Computed values

| compound | symmetry | system | measured | method | remark | result |
|---|---|---|---|---|---|---|
| orthorhombic ordered YIn0.5Ga0.5N2 | Amm2, orthorhombic | - | - | r2SCAN | without LO-TO splitting | highest zone-center phonon frequency 598 cm-1 |
| monoclinic Ge1 Mg1 S2 Se2 Zn1 | C2, monoclinic | - | - | PBEsol | - | hole mass (harmonic mean over directions) 0.398 m_e; shear modulus (Hill average) 21.45 GPa; Young's modulus (Hill average) 54.39 GPa; highest zone-centre vibration of the computed cell 359.9 cm⁻¹; energy of mixing from MgZnGeS4 and MgZnGeSe4 in the I-4 structure 4.779 meV/atom; Poisson's ratio (Hill average) 0.268 |
| AsSb3STe5 | R3m | - | - | LDA | doubtful: the gap is so narrow that the bands may be inverted | mean electron effective mass 0.10 m_e |
| trigonal Pt1 S2 Se2 Ti1 | P-3m1, trigonal | at 6 GPa | - | r²SCAN+D3(BJ) | - | lowest optical phonon at the zone centre (negative if imaginary) 54.75 cm⁻¹ |
| BaSr5O2S4 | Cm | - | - | PBEsol | - | mean electronic relative permittivity 4.769; long-wavelength refractive index (mean over directions) 2.184 |
| tetragonal In2 Pd1 Zr1 | P4/mmm, tetragonal | - | - | vdW-DF3-opt1 | - | formation energy -0.46 eV/atom |
| trigonal ordered Ba0.5Sr0.5CuP | P-3m1, trigonal | - | - | r2SCAN | - | volume 22.0 Å³/atom |
| monoclinic Ag2 Au1 Cl6 Rb3 | C2/m, monoclinic | - | - | PBEsol | - | elastic Debye temperature 60.61 K |
| monoclinic ordered ZnSe0.25S0.5Te0.25 | Cm, monoclinic | +2.4% uniaxial strain along [100] | - | PET-OMat-S (machine-learned potential) | - | volume 23.5 Å³/atom |
| ZnTe | F-43m | -1.5% biaxial strain in the (001) plane | unstrained ZnTe (F-43m): thermal conductivity 18 W/(m K) (300 K), thermal conductivity 0.18 W/(cm K) (300 K, lattice part) | PET-MAD-S 1.6 (machine-learned potential) | - | mean lattice thermal conductivity at 300 K 32.02 W/(m K); lattice thermal conductivity across the c axis at 300 K 31.75 W/(m K); lattice thermal conductivity along the c axis at 300 K 32.58 W/(m K); mean lattice thermal conductivity at 300 K with a single isotope of each element 33.80 W/(m K) |
| tetragonal Cr1 Fe5 Ir2 N2 | I4/mmm, tetragonal | - | - | r2SCAN | doubtful: the cells may be in different spin or electronic states, so their differences needn't come from the stated change | volume 11.4 Å³/atom |
| Sc3ZnGa2 | P4/mmm | - | - | MS2 | - | density of states within about 0.2 eV of the Fermi level 0.528 states/eV per atom |
| rhombohedral Cl6 Ge1 Na2 Pb1 | R3, rhombohedral | - | - | LDA | - | formation energy -1.67 eV/atom |
| InB3Sb2As2 | Amm2 | - | - | PBEsol | without LO-TO splitting | highest zone-center phonon frequency 593 cm-1 |
| orthorhombic Au1 Pt1 | Pmmn, orthorhombic | - | Au0.5Pt0.5 (alloy): band gap 0 eV (metallic, no gap) | HSE12s | - | calculated band gap 0.00 eV |
| rhombohedral ordered HgS0.2Te0.8 | R3m, rhombohedral | - | - | r²SCAN+D4 | - | density of states within about 0.2 eV of the Fermi level 0.053 states/eV per atom |
| Cs2Ni4Se3S | Amm2 | - | - | GAM | - | calculated band gap 0.00 eV |
| orthorhombic Au5 Pt1 | Cmmm, orthorhombic | - | - | PBEsol | - | formation energy 0.02 eV/atom |
| trigonal ordered LiSr0.5Ca0.5Sb | P-3m1, trigonal | - | - | PBEsol | - | shear modulus (Hill average) 30.68 GPa; Young's modulus (Hill average) 72.39 GPa; elastic constant C11 88.25 GPa; elastic constant C12 16.56 GPa; elastic constant C13 20.24 GPa |
| PtIr2Cu3 | P-6m2 | - | - | MACE-MPA-0 (machine-learned potential) | - | volume 13.5 Å³/atom |
| VWO2 | R-3m | - | - | r2SCAN | - | lowest optical phonon at the zone centre (negative if imaginary) 140.8 cm⁻¹ |
| Pt | - | +2.25% biaxial strain in the (111) plane, other dimensions held | - | MEAM (force field) | - | energy relative to the unstrained cell 26.99 meV/atom; mean in-plane stress, positive in tension 11.89 GPa |
| monoclinic Al1 Na1 Se2 | C2/c, monoclinic | +1.6% biaxial strain in the (001) plane | - | HISS | - | volume 25.8 Å³/atom |
| tetragonal rutile SnO2 | - | +1.2% uniaxial strain along [100] | unstrained SnO2 (rutile (cassiterite), P42/mnm): highest zone-centre phonon 773 cm⁻¹ (Raman) | PBEsol | without LO-TO splitting | highest zone-center phonon frequency 729 cm-1 |
| monoclinic Ga5 N6 Sc1 | Cm, monoclinic | - | - | HSE06 | doubtful: it includes the strain energy of another functional's geometry | energy of mixing from GaN and ScN in the F-43m structure 37.72 meV/atom |
| tetragonal Au1 Ca4 Cu1 | I422, tetragonal | - | - | PBEsol | - | density of states within about 0.2 eV of the Fermi level 0.727 states/eV per atom; shear modulus (Hill average) 15.19 GPa; Young's modulus (Hill average) 39.86 GPa; elastic constant C11 60.85 GPa; elastic constant C12 25.94 GPa; elastic constant C13 24.40 GPa |
| tetragonal Ge1 Li2 Pb1 Se4 | I-42m, tetragonal | - | - | r2SCAN | - | volume 24.0 Å³/atom |
| rhombohedral Cu1 Sr2 Zn1 | R3m, rhombohedral | - | - | LDA | - | density of states within about 0.2 eV of the Fermi level 0.638 states/eV per atom; mean Fermi velocity 4.986 10⁵ m/s |
| cubic Ag1 Cu1 In1 Zn1 | F-43m, cubic | - | - | HSE06 | - | bulk modulus 87 GPa |
| trigonal ordered HfSSe0.5Te0.5 | P3m1, trigonal | - | - | PBEsol | doubtful: it includes the strain energy of another functional's geometry | formation energy -1.32 eV/atom |
| orthorhombic ordered CsSnCl2.5I0.5 | Amm2, orthorhombic | - | - | PBEsol | - | mean electron effective mass 0.20 m_e |
| rhombohedral In3 S2 | R-3m, rhombohedral | on the lattice of Sc3S2 | - | r2SCAN | - | mean distance to the nearest neighbour 2.645 Å; mean distance from the In site to its first shell of neighbours 2.672 Å |